crystal	symmetry	functional	formation energy [eV/atom]	experiment
ZnSrF<sub>4</sub>	I4<sub>1</sub>/a	r²SCAN+rVV10	-3.43	-
half-Heusler PdMgSb	-	r2SCAN meta-GGA	-0.67	-
Mg4Ag3Tl	P4/mmm	r2SCAN meta-GGA	-0.16	-
VP<sub>2</sub>O<sub>7</sub>	C2/c	r²SCAN+U	-2.44	-
DyFeBr	R-3m	r2SCAN meta-GGA	-0.96	-
Fe<sub>7</sub>Ba<sub>7</sub>F<sub>34</sub>	C2/m	r²SCAN+U	-3.37	-
GaAl7O12	R-3	r2SCAN meta-GGA	-3.15	-
ZnOsSc<sub>2</sub>	Fm-3m	r²SCAN+rVV10	-0.46	-
Rb2MnTe2	Ibam	r2SCAN meta-GGA	-1.10	-
Sc5HfRh6	Cmmm	r2SCAN meta-GGA	-1.05	-
Cd<sub>8</sub>Pt<sub>4</sub>Ca<sub>3</sub>	Fm-3m	r2SCAN meta-GGA	-0.57	-
rock-salt lanthanum antimonide	-	DFT-LDA	-1.26	formation enthalpy -261.1 kJ/mol (300 K, direct-reaction isoperibol calorimetry)
K<sub>2</sub>TiO<sub>3</sub> (potassium metatitanate)	Cmcm	r2SCAN meta-GGA	-2.65	formation enthalpy -1610 kJ/mol
La5CuAg4	P4/mmm	r2SCAN meta-GGA	-0.23	-
Sn<sub>4</sub>CaTe<sub>5</sub>	R-3m	optB86b-vdW	-0.56	-
Ga<sub>2</sub>Ca<sub>2</sub>O<sub>2</sub>Se<sub>3</sub>	P-3m1	PBE0	-1.81	-
ZnNb	Fd-3m	r2SCAN meta-GGA	-0.07	-
Ga<sub>3</sub>Pt<sub>2</sub>	P-3m1	r2SCAN meta-GGA	-0.64	-
GeVO<sub>2</sub>	C2/m	r²SCAN+U	-1.75	-
double perovskite RuLa<sub>2</sub>LiO<sub>6</sub>	-	r2SCAN meta-GGA	-2.71	-
Sb8Te3	R-3m	r²SCAN+D4	-0.05	-
Ni<sub>2</sub>YGe<sub>3</sub>	I4/mmm	r2SCAN meta-GGA	-0.59	-
Al<sub>2</sub>La<sub>2</sub>Ge	Cmcm	r2SCAN meta-GGA	-0.73	-
InRu<sub>5</sub>Hf<sub>4</sub>	P4/mmm	r2SCAN meta-GGA	-0.74	-